Computed values

crystal	space group	system	method	remark	surface energy [J/m²]	experiment
monoclinic MgBe$_3$O$_4$	Cm	(010) surface plane, 7.1 Å film	PBE	-	0.82	-
hexagonal VN	P6$_3$mc	(11$\bar{2}$0) surface plane, 4.5 Å film	PBE	doubtful: it includes the strain energy of another functional's geometry	1.34	-
rhombohedral HgZn$_4$Se$_3$Te$_2$	R3m	(11$\bar{2}$0) surface plane, 4.2 Å film	PET-OMAD-S (machine-learned potential)	-	0.21	-
monoclinic Ba$_3$Cd$_2$Sb$_4$	C2/m	(010) surface plane, 4.9 Å film	LDA	doubtful: it includes the strain energy of another functional's geometry	0.67	-
LaIr2As2	P4/nmm	(100) surface, 4.3 Å film	PW91	doubtful: it includes the strain energy of another functional's geometry	0.92	-
orthorhombic VTaO$_4$	Cmmm	(100) surface plane, 6.6 Å film	PET-OMat-S (machine-learned potential)	-	1.19	-
orthorhombic CoAl$_6$	Immm	(010) surface plane, 7.5 Å film	PET-OMat-S (machine-learned potential)	-	0.99	-
WC-type NbN	P$\bar{6}$m2	(11$\bar{2}$0) surface plane, 7.3 Å film	PBE	doubtful: it includes the strain energy of another functional's geometry	2.89	-
monoclinic Ni$_3$Sn$_3$Bi	Cm	(010) surface plane, 6.1 Å film	r2SCAN	-	1.01	-
rutile GeO2	P42/mnm	(100) surface, 11.1 Å film	PBEsol+D3(BJ)	doubtful: it includes the strain energy of another functional's geometry	1.55	-
bcc Fe	Im-3m	(001) surface, 12.7 Å film	PBEsol	doubtful: it includes the strain energy of another functional's geometry	3.02	Fe (Im-3m): mean surface energy 1.95 J/m² (in ultra high vacuum or helium)
Mo	-	(001) surface plane, 6.3 Å film	WC	doubtful: it includes the strain energy of another functional's geometry	3.64	Mo (Im-3m): mean surface energy 3 J/m²